{"formula": "ScCo3B2 (scandium cobalt boride)", "sg": "P6/mmm, hexagonal", "xc": "DFT-r2SCAN", "modulus of elasticity in shear [GPa]": 144.2, "modulus of elasticity in tension [GPa]": 358}
{"formula": "CaFe2PtO6", "sg": "C2/c", "xc": "DFT-r2SCAN", "cell volume per atom [Å^3/atom]": 12.3}
{"formula": "LiF·2H2O", "sg": "Pna21, orthorhombic", "xc": "r2SCAN+rVV10", "volumetric mass density [g/cm^3]": 1.51, "energy relative to the most stable decomposition products [meV per atom]": 38, "cohesive energy [eV atom⁻¹]": 3.76}
{"formula": "intermetallic Er2Yb3Mg4", "sg": "I4mm, tetragonal", "xc": "DFT-PBE", "cell volume per atom [Å^3/atom]": 28.8}
{"formula": "matlockite-type BaIF", "sg": "P4/nmm", "xc": "DFT-PBE", "total magnetic moment per atom [μB/atom]": 0.00}
{"formula": "GdSc2B6", "sg": "P6/mmm", "xc": "DFT-r2SCAN", "formation energy from the elements [eV atom⁻¹]": -0.73}
{"formula": "intermetallic Y2RuGa6", "sg": "Fm-3m, cubic", "xc": "r2SCAN, harmonic", "min ω_opt(Γ) (r2SCAN, < 0 if imaginary) [cm⁻¹]": 102, "r2SCAN maximum zone-center phonon frequency without the nonanalytic correction [cm⁻¹]": 252, "softest cell-doubling zone-boundary phonon in r2SCAN (imaginary frequencies given as negative) [cm⁻¹]": -17, "frequency of the most unstable phonon mode from r2SCAN (negative, or 0 if all modes are stable) [cm⁻¹]": -17, "maximum phonon frequency (r2SCAN) [cm⁻¹]": 263}
{"formula": "Cr2CsOS2", "sg": "Pmma, orthorhombic", "xc": "DFT-r2SCAN", "calculated VBM–CBM gap [eV]": 0.00}
{"formula": "KTlTe2", "sg": "I4/mcm", "xc": "HSEsol", "formation energy from the elements [eV atom⁻¹]": -0.62}
{"formula": "LaTiO3", "sg": "R-3c", "case": "double counting: following, kelvin: 600", "xc": "PBEsol+DMFT at 600 K, paramagnetic", "DMFT gap in the paramagnetic phase [eV]": 0.0, "DMFT mass renormalization": 2.6, "Sommerfeld coefficient γ per formula unit from DMFT [mJ/(mol K²)]": 19.4, "largest long-lived local moment along one axis in paramagnetic DMFT [Bohr magnetons]": 0.6, "highest DMFT-calculated instantaneous local moment along the quantization axis [Bohr magnetons]": 1.34, "measured": "LaTiO3 (phase not stated): band gap = 0.2 eV (antiferromagnetic insulating state, below 125 K)"}
{"formula": "SiPN3", "sg": "P21, monoclinic", "xc": "r2SCAN+rVV10", "calculated lowest direct bandgap [eV]": 5.04}
{"formula": "intermetallic Y2Pt2Sn", "sg": "P4/mbm, tetragonal", "xc": "DFT-r2SCAN", "total magnetic moment per atom [μB/atom]": 0.00}
{"formula": "W6Co6As (tungsten cobalt arsenide)", "sg": "R-3m, rhombohedral", "xc": "DFT-r2SCAN", "dissimilarity of the filled cobalt d states to those of palladium [eV]": 0.23}
{"formula": "La2ReO5 (lanthanum rhenium oxide)", "sg": "I4/m, tetragonal", "xc": "DFT-r2SCAN", "formation energy from the elements [eV atom⁻¹]": -3.07}
{"formula": "Sr2Ni5O12 (strontium nickel oxide)", "sg": "P-1, triclinic", "case": "spin-restricted", "xc": "r2SCAN+rVV10", "cell volume per atom [Å^3/atom]": 12.0}
{"formula": "Co2V3O10 (cobalt vanadium oxide)", "sg": "P-1, triclinic", "xc": "DFT-r2SCAN", "volumetric mass density [g/cm^3]": 5.20, "energy relative to the most stable decomposition products [meV per atom]": 100, "cohesive energy [eV atom⁻¹]": 5.50, "density of states at the Fermi energy [per eV per atom]": 0.08}
{"formula": "CuS", "sg": "P4/nmm", "xc": "DFT-PBE", "cell volume per atom [Å^3/atom]": 18.8, "measured": "CuS (P63/mmc): volume = 17.01 Å³/atom (diffraction)"}
{"formula": "Ba2Ca2Mn3O9 (barium calcium manganese oxide)", "sg": "Imm2, orthorhombic", "xc": "DFT-r2SCAN", "maximum local magnetic moment [Bohr magnetons]": 3.96, "saturation magnetization [T]": 0.00, "E(lowest non-FM order) − E(FM) [meV per magnetic atom]": -140}
{"formula": "Na2CdI4", "sg": "I-42m", "xc": "HSEsol", "calculated VBM–CBM gap [eV]": 4.19}
{"formula": "rock-salt BiSc", "sg": "Fm-3m, cubic", "xc": "DFT-r2SCAN", "volumetric mass density [g/cm^3]": 7.77, "cohesive energy [eV atom⁻¹]": 4.00, "density of states at the Fermi energy [per eV per atom]": 0.15}
{"formula": "Ag2CO3", "sg": "C2/m", "xc": "optB86b-vdW", "formation energy from the elements [eV atom⁻¹]": -0.81, "measured": "Ag2CO3 (P21/m): formation enthalpy = -506.14 kJ/mol (298 K)"}
{"formula": "Ba3La2Co3Te4 (barium lanthanum cobalt telluride)", "sg": "R-3m, rhombohedral", "xc": "DFT-r2SCAN", "volumetric mass density [g/cm^3]": 5.67, "energy relative to the most stable decomposition products [meV per atom]": 75, "cohesive energy [eV atom⁻¹]": 4.40, "density of states at the Fermi energy [per eV per atom]": 0.29}
{"formula": "In2Ni7Si8O26", "sg": "P1, triclinic", "xc": "DFT-r2SCAN", "remark": "the magnetic order is undecided", "total magnetic moment per atom [μB/atom]": 0.14}
{"formula": "SrClF", "sg": "R-3m", "xc": "r2SCAN+rVV10", "volumetric mass density [g/cm^3]": 3.40, "energy relative to the most stable decomposition products [meV per atom]": 154, "cohesive energy [eV atom⁻¹]": 4.91}
{"formula": "Ni9O10", "sg": "P-3m1, trigonal", "xc": "r2SCAN+U", "calculated VBM–CBM gap [eV]": 2.93}
{"formula": "LiCrCl2F2", "sg": "P-421m", "xc": "r2SCAN+U", "spin polarisation of the current along its most favourable direction [%]": 0.0, "maximal altermagnetic spin-splitting energy [eV]": 0.00, "mean altermagnetic band splitting [eV]": 0.000, "energy gain of the most stable altermagnetic configuration over the lowest non-altermagnetic one [meV per magnetic atom]": -0.7}
{"formula": "La2O2Se", "sg": "Amm2", "xc": "DFT-PBE", "calculated VBM–CBM gap [eV]": 2.60}
{"formula": "MnCoSi2N4", "sg": "P21, monoclinic", "case": "transition: Néel", "xc": "PBE force theorem, mean field", "mean-field Néel temperature from the magnetic force theorem [K]": 903}
{"formula": "CsCo2F7 (cesium cobalt fluoride)", "sg": "P2/c, monoclinic", "xc": "r2SCAN+U", "maximum local magnetic moment [Bohr magnetons]": 3.09, "saturation magnetization [T]": 0.00, "E(lowest non-FM order) − E(FM) [meV per magnetic atom]": -126}
{"formula": "KCdCrO3 (potassium cadmium chromium oxide)", "sg": "P3m1, trigonal", "xc": "DFT-r2SCAN", "volumetric mass density [g/cm^3]": 5.48, "energy relative to the most stable decomposition products [meV per atom]": 140, "cohesive energy [eV atom⁻¹]": 4.06}
{"formula": "UMoB4 (uranium molybdenum boride)", "sg": "Cmmm, orthorhombic", "xc": "DFT-r2SCAN", "cell volume per atom [Å^3/atom]": 10.6}
{"formula": "intermetallic SmMgTl", "sg": "P-62m, hexagonal", "xc": "DFT-PBE", "formation energy from the elements [eV atom⁻¹]": -0.36}